Q: What does r2SCAN meta-GGA give for AgPd3 [Cmmm]?
A: The unit-cell edge length a is 5.539 Å, the lattice parameter b is 8.037 Å and the unit-cell parameter c is 2.773 Å.

Task: estimate the r2SCAN meta-GGA result for Ag substituting for Ru (next to 11 Cu and 1 Ru) in Ru3Cu8 [C2/m] (1 in 9).
Answer: unit-cell edge length a 8.132 Å, lattice parameter b 3.702 Å, unit-cell parameter c 9.369 Å, average distance from the dopant site to its 12 nearest neighbors 2.629 Å and relative change in mean atomic volume 0.739 %

Task: estimate the HSE06 hybrid DFT result for AlLaCaS4 [P21/m].
Answer: unit-cell edge length a 6.589 Å, lattice parameter b 6.654 Å, unit-cell parameter c 7.861 Å, density 3.373 g cm⁻³, mean nearest-neighbour distance 2.392 Å and cell angle beta (conventional cell) 107.3 °

Task: estimate the DFT (PBEsol) result for a (101) film of Ca5Ag4Zn (about 7 Å thick ({510} on the underlying cubic axes)).
Answer: unit-cell edge length a 3.655 Å, lattice parameter b 18.34 Å, mean nearest-neighbour distance 2.924 Å and distance between the outermost atomic planes 5.997 Å

Task: estimate the HSE06+D3 result for Sn2HfS2Se4 [C2/m].
Answer: unit-cell edge length a 19.51 Å, lattice parameter b 3.728 Å, unit-cell parameter c 6.326 Å, density 5.745 g cm⁻³, mean nearest-neighbour distance 2.621 Å and cell angle beta (conventional cell) 90.45 °

Q: What does r2SCAN meta-GGA give for I substituting for Se in zinc-blende BeSe [F-43m] (3.7% I)?
A: The unit-cell edge length a is 5.182 Å, the average distance from the dopant site to its 4 nearest neighbors is 2.520 Å and the relative change in mean atomic volume is 1.143 %.

Task: estimate the r2SCAN meta-GGA result for As replacing Ge in InGeO3 [P-31m] (1 of 6 replaced).
Answer: unit-cell edge length a 5.351 Å, unit-cell parameter c 6.059 Å, average distance from the dopant site to its 3 nearest neighbors 1.761 Å and relative change in mean atomic volume 2.538 %

Task: estimate the r2SCAN meta-GGA result for Pb replacing Al in AlZn3Cu4Ca2 [P-4m2] (1 of 4 replaced).
Answer: unit-cell edge length a 4.164 Å, unit-cell parameter c 10.21 Å, average distance from the dopant site to its 8 nearest neighbors 2.829 Å and relative change in mean atomic volume 1.924 %

Q: What does r2SCAN meta-GGA give for Zn replacing Ga in GaTi4GeN2 [P-6m2] (1 of 4 replaced)?
A: The unit-cell edge length a is 3.009 Å, the unit-cell parameter c is 13.09 Å, the average distance from the dopant site to its 12 nearest neighbors is 2.895 Å and the relative change in mean atomic volume is 0.148 %.

Task: estimate the r2SCAN meta-GGA result for AlInSc2N4 [R3m].
Answer: unit-cell edge length a 6.280 Å and unit-cell parameter c 30.69 Å

Task: estimate the r2SCAN meta-GGA result for AlCuNb [I4mm].
Answer: unit-cell edge length a 2.885 Å, unit-cell parameter c 10.59 Å, density 6.911 g cm⁻³, mean nearest-neighbour distance 2.592 Å and minimum nearest-neighbour distance 2.506 Å

Task: estimate the r2SCAN meta-GGA result for Pb replacing Zr (next to 6 C) in In2Zr8C3N3 [P-3m1] (1 of 24 replaced).
Answer: unit-cell edge length a 3.331 Å, unit-cell parameter c 25.59 Å, average distance from the dopant site to its 6 nearest neighbors 2.482 Å and relative change in mean atomic volume 0.801 %

Q: What does DFT (PBEsol) give for PdU2S4 [Fdd2]?
A: The unit-cell edge length a is 10.38 Å, the lattice parameter b is 13.04 Å and the unit-cell parameter c is 8.041 Å.
In the lab, it shows a = 10.725, b = 13.148, c = 8.381 Å (diffraction, on the paper's own axes).

Q: What does HSE06 hybrid DFT give for VK2Br6 [C2/m]?
A: The unit-cell edge length a is 12.57 Å, the lattice parameter b is 7.558 Å, the unit-cell parameter c is 7.666 Å, the density is 3.490 g cm⁻³, the mean nearest-neighbour distance is 2.683 Å and the cell angle beta (conventional cell) is 127.3 °.

Q: What does r2SCAN meta-GGA give for In replacing Si in chalcopyrite zinc silicon arsenide (1 of 8 replaced)?
A: The unit-cell edge length a is 5.611 Å, the unit-cell parameter c is 11.13 Å, the average distance from the dopant site to its 4 nearest neighbors is 2.589 Å and the relative change in mean atomic volume is 1.972 %.

Task: estimate the r2SCAN meta-GGA result for Ta3Si5C8 [Pm].
Answer: unit-cell edge length a 5.702 Å, lattice parameter b 3.177 Å and unit-cell parameter c 10.46 Å

Q: What does r2SCAN meta-GGA give for Nb3Ti5N8 [P-1]?
A: The unit-cell edge length a is 3.037 Å, the lattice parameter b is 5.270 Å and the unit-cell parameter c is 10.13 Å.

Q: What does r2SCAN meta-GGA give for RbAlSbH [R3m]?
A: The unit-cell edge length a is 4.398 Å and the unit-cell parameter c is 19.79 Å.

Q: What does r2SCAN meta-GGA give for PbRh16Ge11Si4 [Cm]?
A: The unit-cell edge length a is 11.32 Å, the lattice parameter b is 13.24 Å and the unit-cell parameter c is 8.563 Å.

Task: estimate the r2SCAN meta-GGA result for GaZnNO [Pca21].
Answer: unit-cell edge length a 5.561 Å, lattice parameter b 6.410 Å and unit-cell parameter c 5.206 Å

Task: estimate the r2SCAN meta-GGA result for Hf3Rh4In [C2/m] (remark: doubtful: the cells may differ in a second way, such as a distortion that only some of them made, so their differences needn't come from the stated change).
Answer: unit-cell edge length a 8.036 Å, lattice parameter b 4.520 Å and unit-cell parameter c 8.113 Å

Q: What does r2SCAN meta-GGA give for Pb replacing Sn in Sn2TiBa3O9 [P-3m1] (1 of 4 replaced)?
A: The unit-cell edge length a is 5.816 Å, the unit-cell parameter c is 7.132 Å, the average distance from the dopant site to its 6 nearest neighbors is 2.151 Å and the relative change in mean atomic volume is 1.819 %.

Task: estimate the r2SCAN meta-GGA result for Ag substituting for Pd in TaPdCu4 [F-43m] (1 in 4).
Answer: unit-cell edge length a 6.763 Å, average distance from the dopant site to its 16 nearest neighbors 2.853 Å and relative change in mean atomic volume 0.791 %

Task: estimate the DFT (PBEsol) result for Ga8In8Te15I [Imm2].
Answer: unit-cell edge length a 11.81 Å, lattice parameter b 13.33 Å and unit-cell parameter c 11.80 Å

Task: estimate the r2SCAN meta-GGA result for Zn replacing Si in beta-silicon nitride (1 of 12 replaced).
Answer: unit-cell edge length a 7.653 Å, unit-cell parameter c 2.933 Å, average distance from the dopant site to its 4 nearest neighbors 1.914 Å and relative change in mean atomic volume 2.994 %

Task: estimate the r2SCAN meta-GGA result for Si replacing Al (next to 6 Al, 2 Cu and 4 W) in Al4CuRuW2 [Pmm2] (1 of 16 replaced).
Answer: unit-cell edge length a 2.944 Å, lattice parameter b 4.320 Å, unit-cell parameter c 8.905 Å, average distance from the dopant site to its 12 nearest neighbors 2.735 Å and relative change in mean atomic volume -0.520 %

Q: What does r2SCAN meta-GGA give for Sb replacing Si in HP-clinoenstatite magnesium metasilicate (12.5% Sb doping)?
A: The unit-cell edge length a is 9.466 Å, the lattice parameter b is 8.878 Å, the unit-cell parameter c is 5.158 Å, the average distance from the dopant site to its 4 nearest neighbors is 1.980 Å and the relative change in mean atomic volume is 4.261 %.

Q: What does r2SCAN meta-GGA give for MoNb2TaC2 [P3m1]?
A: The unit-cell edge length a is 3.112 Å and the unit-cell parameter c is 9.738 Å.

Task: estimate the DFT (PBEsol) result for Mn replacing Si in ZnSiO3 (zinc metasilicate) [Ibam] (1 of 8 replaced).
Answer: unit-cell edge length a 9.344 Å, lattice parameter b 10.79 Å, unit-cell parameter c 5.558 Å, average distance from the dopant site to its 4 nearest neighbors 1.760 Å and relative change in mean atomic volume 0.022 %

Task: estimate the r2SCAN meta-GGA result for W replacing Cu in delafossite CuLaO2 (1 of 8 replaced).
Answer: unit-cell edge length a 3.878 Å, unit-cell parameter c 16.83 Å, average distance from the dopant site to its 2 nearest neighbors 1.841 Å and relative change in mean atomic volume 0.996 %

Task: estimate the r2SCAN meta-GGA result for La3SiN3O2 [Fmm2].
Answer: unit-cell edge length a 9.701 Å, lattice parameter b 11.12 Å and unit-cell parameter c 9.554 Å

Task: estimate the r2SCAN meta-GGA result for Sb replacing Pt (site 3 of 4) in a sheet of ordered PtS0.75Se1.25 (1 of 12 replaced).
Answer: unit-cell edge length a 3.642 Å, lattice parameter b 12.63 Å, distance between the outermost atomic planes 2.980 Å, average distance from the dopant site to its 6 nearest neighbors 2.694 Å and ΔA_atom/A_atom 0.220 %